Computed values

## orthorhombic Hf2ZrTaO8 [Pmm2], +1% biaxial strain in the (001) plane
revTPSS results
remark: doubtful
DOS within ~0.4 eV of E_F: 0.281 states/eV per atom

## zinc-blende MgSe [F-43m]
PBE+D4 results
mean atomic volume: 26.6 Å³ per atom

## ZnSn2O3, nanosheet
DFT-HSE06 results
ionisation energy: 5.51 eV

## molybdenum(IV) telluride, nanosheet
DFT-PBEsol results
electron affinity: 3.84 eV

## orthorhombic HfVO4 [Cmmm], +3% biaxial strain in the (001) plane
DFT-r2SCAN results
net magnetization: 0.17 μB/atom

## Pt [Fm-3m]
revTPSS results
stiffness matrix element C44: 83.12 GPa
expt.: C44 77 GPa (fcc)

## tetragonal K3BaSe2Br [P4/mmm]
rev-vdW-DF2 results
remark: without LO-TO splitting
top zone-centre optical mode: 139 cm-1

## trigonal Ga2CS [P3m1]
DFT (LDA) results
static dielectric constant ε_0: 12.5

## AgBiNCl [R3m], at 0.5 GPa
rev-vdW-DF2 results
mean atomic volume: 19.4 Å³ per atom

## thortveitite-type indium digermanate [C2/m], at 10 GPa
HSE06@PBE results
calculated band-gap energy: 3.95 eV
expt.: In2Ge2O7 (C2/m) at ambient pressure: band gap 4.43 eV

## Sn3SiGe4 [Amm2], -0.8% uniaxial strain along [001]
DFT-PBE results
unit-cell parameter a: 4.298 Å
b: 8.604 Å
unit cell dimension c: 12.10 Å
volumetric mass density: 5.010 g/cm^3
average nearest-neighbour interatomic distance: 2.565 Å
distance from tin to the closest atom in its first coordination shell: 2.627 Å

## rhombohedral AgAlSSe [R3m], -3% biaxial strain in the (0001) plane
r2SCAN+D3(BJ) results
E_strain: 9.581 meV atom⁻¹
direction-averaged in-plane stress σ_ip (positive for tension): -2.273 GPa

## CdHg4S5 [I-4m2]
r2SCAN+rVV10 results
remark: doubtful: so small a gap may close between the k-points
calculated band-gap energy: 0.07 eV

## InN [F-43m]
GFN1-xTB (tight binding) results
mean atomic volume: 17.4 Å³ per atom
expt.: InN (P63mc): volume 15.39 Å³/atom (diffraction)

## β-trisilicon tetranitride [P63/m], +1% uniaxial strain along [1-100]
DFT-PBE results
E_strain: 1.010 meV atom⁻¹
σ_uniaxial (tensile > 0): 3.180 GPa

## BaSrZr2O6 [Pmm2], -1% uniaxial strain along [010]
rigid-ion Morse (force field) results
remark: doubtful
E_strain: 1.721 meV atom⁻¹
σ_uniaxial (tensile > 0): -3.853 GPa

## B2 CoFe [Pm-3m], +1.6% uniaxial strain along [001]
DFT (LDA) results
calculated band-gap energy: 0.00 eV
expt.: unstrained CoFe (phase not stated): band gap 0 eV (metallic, no gap)

## NiS [Cmc21], on the lattice of MnS
DFT-PBE results
net magnetization: 0.00 μB/atom

## tetragonal In2AlAs3 [I-4m2]
DFT-PBEsol results
mean atomic volume: 26.3 Å³ per atom

## monoclinic nickel diarsenide [C2/c], +3% uniaxial strain along [001]
DFT-PBE results
remark: without LO-TO splitting
top zone-centre optical mode: 294 cm-1

## wurtzite GaN [P63mc], -1% biaxial strain in the (0001) plane
rSCAN results
mean atomic volume: 11.5 Å³ per atom
expt.: unstrained GaN (P63mc): volume 11.52 Å³/atom (diffraction)

## SmLa [Pm-3m]
SevenNet-0 (machine-learned potential) results
mean atomic volume: 35.6 Å³ per atom

## orthorhombic Ti3NbN4 [Cmmm], on the lattice of Zr3NbN4
DFT-PBE results
DOS within ~0.2 eV of E_F: 0.552 states/eV per atom

## orthorhombic LS2 [Ccc2], +3% biaxial strain in the (001) plane, other dimensions held
GLLB-SC results
remark: doubtful
direction-averaged hole mass m_h (harmonic mean): 5.782 m_0